Calculated properties

When a (11-20)-oriented film of AlBN2 (≈7-Å-thick layer, film plane {110} in the underlying cubic frame, outermost Al exchanged for Sc) is calculated with LDA, the theoretical band gap is 1.85 eV.

We ran GFN1-xTB (tight binding) on Si3Ge [P-4m2, #115] (remark: doubtful: the gap is so narrow that the bands may be crossed or inverted) and found that its theoretical band gap is 0.14 eV.

When a (111)-oriented film of Au (thickness ≈ 12 Å, Al substituted for the outermost Au) is calculated with BLYP, the theoretical band gap is 0.00 eV.

When the (11-20) face of WMoC2 (tungsten molybdenum carbide) [P-6m2, #187] (5.8-Å-thick slab) is calculated with PBEsol, the theoretical band gap is 0.00 eV. Experimentally, bulk WMoC2 (hexagonal, P-6m2) has a band gap of 0 eV (a metal, no gap).

We ran HSE06@PBE on a 2D form of MgZnCl4 (magnesium zinc chloride) [C2/m, #12] (1-layer) and found that its theoretical band gap is 6.06 eV.

When a (100) film of Pd2InSb (about 8 Å thick (on the ordered crystal's own axes), with Sn for the outermost In) is calculated with r2SCAN, the theoretical band gap is 0.00 eV.

When Zn2STe [R3m, #160] is calculated with HSE06@PBE, the theoretical band gap is 1.14 eV. As measured, ZnS0.5Te0.5 (alloy) has a band gap of 2.36 eV.

We ran HSE06@PBE on a 2D form of In3GaSe4 (indium gallium selenide) [P2_1/m, #11] (1-layer) and found that its theoretical band gap is 2.30 eV.

We ran LDA on the GaBO2S(010) surface [Ima2, #46] (18.0-Å-thick slab) and found that its theoretical band gap is 1.08 eV.

When a 2D form of orthorhombic GeS (1-layer) is calculated with LDA, the theoretical band gap is 1.55 eV. Experimentally, GeS (Pnma) has a band gap of 1.6 eV (nanostructure, 60 layers, absorption edge).

We ran PBE on alpha-quartz GeO2 [P3_121, #152] and found that its theoretical band gap is 3.22 eV. In experiments on it, the band gap is 6.6 eV (hexagonal, quartz type).

We ran HSE06@PBE on the (110) surface of zinc-blende InP [F-43m] (12.6 Å film) and found that its theoretical band gap is 1.60 eV. Measurements on bulk InP (zinc blende, F-43m) find a band gap of 1.34 eV (300 K).

We ran PBEsol on the (11-20) face of PbSn intermetallic [R-3m, #166] (8.5-Å-thick slab) and found that its theoretical band gap is 0.00 eV.

When a (101)-oriented film of TiSb2 (titanium antimonide) (film thickness ~11 Å) is calculated with PBEsol, the theoretical band gap is 0.00 eV.

We ran LDA on the (0001) face of Fe2S3 (iron sulfide) [R-3c, #167] (9.1-Å-thick slab) (remark: doubtful) and found that its theoretical band gap is 0.00 eV.

We ran r2SCAN on a 2D form of ZrPtS2Te2 [Pm, #6] (2-layer stack) and found that its theoretical band gap is 0.00 eV.

When a 2D form of WSeS [C2/m, #12] (1-layer) is calculated with PBE+D3(BJ), the theoretical band gap is 1.79 eV. Measurements on WSeS (P3m1) find an optical gap of 1.9 eV (film, 1 layer, 0 K, photoluminescence).

When the chalcopyrite MgSiN2(110) surface [I-42d, #122] (6.5-Å-thick slab) is calculated with PBEsol, the theoretical band gap is 2.36 eV. When bulk MgSiN2 (Pna21) is measured, the band gap is 5.6 eV (X-ray emission and absorption).

We ran HSE06@PBE on K8SeS3 [Pm-3m, #221] and found that its theoretical band gap is 3.11 eV.

When the (001) face of PtS2 (platinum sulfide) [Pnnm, #58] (9.2-Å-thick slab) is calculated with revPBE, the theoretical band gap is 0.00 eV. Measurements on bulk PtS2 (P-3m1) find a band gap of 0.95 eV (layer-type structure).

We ran LDA on a sheet of HfZr2Se6 [R-3] (1 layer) and found that its theoretical band gap is 0.48 eV.

We ran PBEsol on GaAlAsP [Pmc2_1, #26] and found that its theoretical band gap is 1.27 eV.

We ran HSE06@PBE on RuS2 (ruthenium sulfide) [Pnnm, #58] and found that its theoretical band gap is 1.60 eV. Experimentally, RuS2 (laurite, Pa-3) has a band gap of 1.4 eV (approximate value).

When Ba2SeS [P4/mmm, #123] is calculated with GLLB-SC, the theoretical band gap is 4.24 eV.

We ran r2SCAN+rVV10 on the NaYAsBr(11-20) surface [R3m, #160] (4.1-Å-thick slab) and found that its theoretical band gap is 1.84 eV.

We ran HSE06 on the (010) face of Sc2InN3 (scandium indium nitride) [Immm, #71] (6.9-Å-thick slab) and found that its theoretical band gap is 2.33 eV.

We ran HSE06@PBE on K4Ta3NbS12 [R3m] and found that its theoretical band gap is 1.07 eV.

When a (001)-oriented film of LiTiO2 (lithium titanium oxide) (thickness ≈ 8 Å, In substituted for the outermost Ti) is calculated with HSEsol, the theoretical band gap is 0.00 eV.

We ran HSE03 on a 2D form of Ga4SeS3 [Cm, #8] (1-layer) and found that its theoretical band gap is 3.10 eV.

We ran HSE06 on a (11-20)-oriented film of ZnSiPAs (around 8 Å in thickness, indices relative to the ordered structure's axes, outermost As exchanged for Bi) and found that its theoretical band gap is 0.20 eV.

When the chalcopyrite-type ZnGeP2(110) surface (3.9-Å-thick slab) is calculated with LDA, the theoretical band gap is 1.27 eV. In experiments on bulk ZnGeP2 (chalcopyrite, I-42d), the band gap is 2.2 eV (298 K).

When a (10-10) film of AlAs (about 14 Å thick, with P for the outermost As) is calculated with HSE06, the theoretical band gap is 2.24 eV.